DFT results

DFT-PBEsol predicts that In2AuSn2 (P3m1) has a ρ(300 K) of 18.1 uOhm cm.

CAM-B3LYP predicts that 3C-carborundum (biaxial ε∥ = -0.5%, (111) plane) has a lowest zone-center optical phonon frequency (negative if imaginary) of 821.6 cm^-1.

optB88-vdW predicts that tetragonal Cu2InO4 (I41/a, tetragonal) (remark: doubtful: it includes the strain energy of another functional's geometry) has a ΔHf of -1.11 eV atom⁻¹.

PET-MAD-S 1.6 (machine-learned potential) gives Sc4Al2CN (P-3m1) a bulk modulus B0 of 89 GPa.

GW (G0W0 from r²SCAN) gives alpha-vanadia (+4.5% [010] uniaxial strain, lateral dimensions fixed) a calculated E_gap of 3.52 eV. Experiment gives unstrained V2O5 (Pmmn) an optical gap of 2.31 eV (powder, diffuse reflectance).

DFT-PBEsol predicts that trigonal MgLaNi2Ge2 (P-3m1, trigonal) has a ΔHf of -0.62 eV atom⁻¹.

DFT (LDA) gives monoclinic RbAlS2 (C2/c, monoclinic) a calculated E_gap of 2.87 eV.

mTASK gives RbFeSe2 (C2/c) a calculated E_gap of 1.90 eV.